Computed values

Formula; Space group; System; experimental value; Method; Remark; Conduction band minimum below the vacuum level [eV]
CuPt-ordered In0.5Al0.5P; -; (11-20) facet, slab thickness = 6.1 Å; -; HSE06@PBE; -; 4.6
hexagonal InS (indium monosulfide); P63/mmc; 2D slab, 2 monolayers; -; PBE+D3; -; 4.9
InAlO3; R3m; (11-20) surface, 11.4 Å film; -; LDA; -; 5.2
rhombohedral InSe (indium monoselenide); R3m; 2D slab, number of layers: 1; InSe (layered, R3m): electron affinity = 4.45 eV (few layers); PBEsol+D3(BJ); -; 4.4
trigonal ordered CdSe0.5Te0.5; P3m1; (11-20) facet, slab thickness = 8.9 Å; -; PBEsol; -; 4.1
Ga2TeSe; P-3m1; sheet, 1 layer; -; LDA; doubtful; 4.4
rhombohedral WSTe; R3m; 2D slab, 2 monolayers; -; BLYP; doubtful; 5.3
monoclinic indium gallium aluminum nitride InGa4AlN6; Cm; (010) facet, slab thickness = 9.8 Å; -; r2SCAN; -; 4.1
trigonal gallium aluminum antimonide GaAl2Sb3; P3m1; (11-20) facet, slab thickness = 8.8 Å; -; PBE; -; 4.0
WMoTe4; Cm; sheet, 2 layers; -; r²SCAN+rVV10; doubtful; 3.9
trigonal ordered Ge0.75Sn0.25; P-3m1; (10-10) facet, 3.6 Å slab, dangling bonds saturated with H; -; PBEsol; -; 3.6
monoclinic YTaO4 (yttrium tantalate); P2/c; (010) facet, slab thickness = 10.7 Å; -; PBE0@PBE; -; 2.3
rhombohedral ordered Cd0.5Zn0.5Te; R3m; (11-20) facet, slab thickness = 6.6 Å; -; PBE0@PBE; -; 3.1
monoclinic NaAuO2 (sodium aurate); C2/m; (100) facet, slab thickness = 8.9 Å; -; PBE; -; 4.6
cubic PbTe (lead telluride); Fm-3m; (110) facet, slab thickness = 18.1 Å; PbTe (Fm-3m): electron affinity = 4.6 eV (photoemission); HSE06; -; 3.8
tetragonal tin silicide SnSi2; I41/amd; (101) facet, 4.0 Å slab, dangling bonds saturated with H; -; PBEsol; -; 3.5
rock-salt CsF; Fm-3m; (110) surface, 12.6 Å film; -; HSE06@PBE; -; 0.6
monoclinic yttrium scandium nitride YSc4N5; C2/m; (100) facet, slab thickness = 18.6 Å; -; PBEsol; -; 3.6
SnSiGe2; P3m1; (11-20) surface, 4.1 Å film, hydrogen-capped; -; PBEsol; -; 2.9
hexagonal delafossite CuScO2; -; (11-20) facet, slab thickness = 8.0 Å; -; PBE; -; 2.1
lonsdaleite germanium; -; (0001) facet, 13.2 Å slab, dangling bonds saturated with H; -; HSE06; -; 3.8
SrHfO3; Pnma; (001) surface, 5.7 Å film; -; PBEsol; -; 2.1
rock-salt zinc oxide; Fm-3m; (001) facet, slab thickness = 8.5 Å; ZnO (P63mc): electron affinity = 4.3 eV; PBEsol; -; 4.4
AlGa2AsSb2; -; film with its surfaces parallel to the (010) planes, ~9 Å thick ({100} of the parent tetragonal lattice), outermost As replaced by P; -; TPSS; -; 3.9